Measurements on Cu2MgSiSe4 (Pmn21) find a volume of 21.98 Å³/atom (293 K, diffraction).
Q: What does r²SCAN+rVV10+SOC give for wurtzite-stannite Cu2MgSiSe4?
A: The average volume per atom is 22 A^3/atom.

Measurements on WMnSr2O6 (P21/c) find a volume of 12.92 Å³/atom (diffraction).
Task: estimate the DFT-HSE06 result for WMnSr2O6 (space group I4/m) (remark: not the ground state).
Answer: average volume per atom 13 A^3/atom

Q: What does DFT-r2SCAN give for Al2Ca3As4 (space group C2/c) ((010) plane strained biaxially by -2.4%) (remark: without LO-TO splitting)?
A: The highest Γ-point phonon frequency is 381 cm-1.

Q: What does B1WC give for Sr2PbO4-type SnCd2O4 (sheared by +2.4% between the [001] and [010] axes)?
A: The calculated band gap is 1.9 eV.

Task: estimate the DFT-r2SCAN result for Fe2RbAs2 (space group I4/mmm).
Answer: magnetic moment per atom 0.6 μB per atom

Q: What does DFT-PBEsol give for ScMgTlI2Br4 (space group C2) (remark: doubtful)?
A: The conduction-band effective mass is 1.68 m_0.

Q: What does DFT-PBEsol give for CaSb2SnO6 (space group R3) (sheared by +0.75% between the [1-100] and [0001] axes)?
A: The lowest zone-centre optic mode frequency (negative when imaginary) is 65.45 cm-1, the mean high-frequency relative permittivity is 4.484 and the static refractive index n(0) averaged over directions is 2.118.

Q: What does DFT-HSE06 give for Y4Al3GaO12 (space group P-1)?
A: The average volume per atom is 10 A^3/atom.

Q: What does DFT-PBEsol give for NiRb2O2 (space group I4/mmm)?
A: The magnetic moment per atom is 0.4 μB per atom.

Task: estimate the WC result for cubic ReO3 (uniaxial strain ∥ [111]: +1.5%).
Answer: N(E) within ~0.2 eV of EF 0.222 states/eV per atom, average Fermi velocity 8.652 10⁵ m/s, strain energy 1.810 meV/atom and uniaxial stress σ (positive in tension) 2.914 GPa

Task: estimate the HSE03 result for ω-Nb (remark: without LO-TO splitting).
Answer: highest Γ-point phonon frequency 202 cm-1

In experiments on MgSiP2 (I-42d), the electronic permittivity is 7.622 (single crystal, along c, ellipsometry).
Task: estimate the r²SCAN+D3(BJ) result for chalcopyrite MgSiP2.
Answer: mean high-frequency relative permittivity 7.715 and static refractive index n(0) averaged over directions 2.778

Q: What does DFT-PBEsol give for CuTa5 (space group P4/mmm)?
A: The ρ0 × λ (∥ c) is 13.83 10⁻¹⁶ Ω m².

Q: What does TPSS give for Zn2TiMg (space group Fm-3m)?
A: The N(E) within ~0.2 eV of EF is 0.512 states/eV per atom and the average Fermi velocity is 3.464 10⁵ m/s.

When Zn3MgO4 (alloy, P63mc) is measured, the band gap is 3.83 eV (film, optical absorption).
Task: estimate the HSE12 result for Zn3MgO4 (space group I4/mmm).
Answer: calculated min. direct gap 4.781 eV

Q: What does DFT-PBEsol give for CaLaAuCu (space group F-43m)?
A: The bulk modulus is 63 GPa.